DFT results

Compound	Space group	Case	Functional	Remark	Result	measured
CdZnSn2O6	P-1	-	HSEsol	-	magnetization M 0.00 μB per atom	-
Zr2NbC3	Immm	-	r2SCAN	-	shear modulus 192 GPa; elastic modulus 461 GPa	-
BaSr7Si4Se6	P2_1/m	-	HSE06	-	theoretical minimum direct band gap 1.70 eV; theoretical band gap in the presence of spin-orbit coupling 1.67 eV	-
ScRh2Sb	I4/mmm	(100) slab	r2SCAN	-	vacuum work function 3.83 eV	-
RaAgBiTe3	Cmcm	-	r2SCAN+rVV10	-	magnetization M 0.00 μB per atom	-
AuCd-type MoIr	-	(001) slab	r2SCAN	-	surface energy per unit area 2.62 J/m^2	-
HfSn2	Fddd	(311) slab	r2SCAN	on (311), next to Hf	r2SCAN E_act for H2_ads dissociation 0.40 eV; r2SCAN transition-state energy for H2 dissociation -0.09 eV	-
Fe8SnSe18	Pnnm	-	r2SCAN+rVV10	-	magnetization M 0.00 μB per atom	-
MgZnAs4	F222	(010) surface	r2SCAN	-	ionisation energy 4.65 eV	-
Ni2RhSi6	I4/mmm	-	r2SCAN	-	magnetization M 0.00 μB per atom	-
Ag9Au17Sb	Imm2	-	r2SCAN	-	V/N 17.7 Å3/atom	-
Ca2SnS4	Pbam	-	r2SCAN+rVV10	-	V/N 22.6 Å3/atom	-
Ag31Pb2Cu16O4(PO4)15	P1	-	r2SCAN	or more	maximum directional electron effective mass 50 mₑ; mh* along the heaviest direction 50 mₑ	-
Ti5O2	C2/c	-	r2SCAN	-	V/N 12.9 Å3/atom	-
ZrNb3In10	Amm2	-	r2SCAN	-	compression modulus 94 GPa	-
Sr2Ir5Ga2	R-3m	(0001) surface	r2SCAN	-	vacuum work function 2.54 eV	-
Ta2Se	P4/nmm	-	r2SCAN+rVV10	-	magnetization M 0.00 μB per atom	-
CsYZnTe3	Cmcm	neutral tellurium vacancy	r2SCAN+rVV10	-	change in total cell magnetization due to one vacancy 0.00 Bohr magnetons	-
InNbO3	R3m	(10-11) slab	r2SCAN+rVV10	-	surface energy per unit area 0.61 J/m^2	-
Ta3W5Mo4	C2/m	(11-1) slab	r2SCAN	-	surface energy per unit area 3.23 J/m^2	-
Ta2NbCdP2S2	Pmn2_1	-	r2SCAN	-	mass density 7.87 g/cm³; E_hull (compound itself excluded from the hull) 41 meV/atom; cohesive energy Ec 5.51 eV atom⁻¹; density of states at the Fermi level 0.27 per eV per atom	-
TiGeSe	P4/nmm	-	r2SCAN	-	magnetization M 0.00 μB per atom	-
Be5O4Te	P-421m	-	r2SCAN	-	theoretical band gap Eg 1.85 eV	-
rocksalt thorium mononitride	-	-	r2SCAN	-	V/N 17.3 Å3/atom	volume 17.01 Å³/atom (diffraction)